With r2SCAN+D3(BJ), we obtain for Si on the B site (Si_B) (site 1 of 4) in B12AsP (R3m, #160) (1 in every 48 substituted) (remark: doubtful: it includes the strain energy of another functional's geometry) a ΔE_sub of 4.1 eV.
Calculations on the (110) face of CsCl-type ruthenium monosilicide (8.3 Å thick layer) with DFT-PBE yield a mean NN distance of 2.491 Å, a geometric slab thickness excluding atomic radii of 6.257 Å and a shortest interatomic distance of 2.443 Å.
Calculations on InGa2P3 (Cm) with DFT (LDA) (remark: doubtful: it includes the strain energy of another functional's geometry) yield an E_form of -0.3 eV per atom.
Experimentally, bulk SiO2 (P42/mnm) has an optical gap of 8.75 eV (single crystal, 290 K, optical absorption threshold). With PBEsol+D3(BJ), we obtain for the (0001) face of alpha-quartz silica (5.5 Å thick layer) a calculated direct band gap of 3.419 eV.
With revTPSS, we obtain for Ga2AlAsSb2 (Cm, #8) a calculated energy of the lowest unoccupied state relative to the highest occupied state of 0.000 eV.
Calculations on K2BiPb3 (R-3m, #166) with DFT (LDA) (remark: doubtful: it includes the strain energy of another functional's geometry) yield a ΔE_mix vs. Fd-3m KBi2 and Fd-3m KPb2 of 2.064 meV/atom.
Experiment gives bulk ZnTe (F-43m) a band gap of 2.26 eV (bulk). With HSE06@PBE, we obtain for the (110) face of sphalerite zinc telluride (17.5 Å thick layer) a calculated band gap E_g of 2.2 eV.
With DFT-PBEsol, we obtain for the (11-20) face of SrSnMoO6 (P312, #149) (10.7 Å thick layer) a calculated direct band gap of 1.591 eV.
Calculations on CoNiB (Ima2, #46) with DFT-r2SCAN yield a density of electronic states g(E) within roughly 0.2 eV on either side of the Fermi level of 0.710 states/eV per atom, an electron spin polarization in an energy window around E_F of -52.44 % and a highest spin magnetic moment among all atomic sites of 1.284 μ_B.
With DFT-PBE, we obtain for vanadium on the Ta site (site 1 of 5) in Ta5NbC3 (Cm, #8) (20% V doping) a density of electronic states g(E) within roughly 0.4 eV on either side of the Fermi level of 0.392 states/eV per atom.
With optB86b-vdW, we obtain for h-gallium telluride (remark: doubtful) a density of electronic states g(E) within roughly 0.2 eV on either side of the Fermi level of 0.019 states/eV per atom.
Calculations on Pb on the Ti site (Pb_Ti) (site 2 of 2) in ordered Zr0.2Ti0.8N (C2/m, #12) (1 in every 12 substituted) with r2SCAN+rVV10 (remark: doubtful: it includes the strain energy of another functional's geometry) yield a ΔE_sub of 8.5 eV.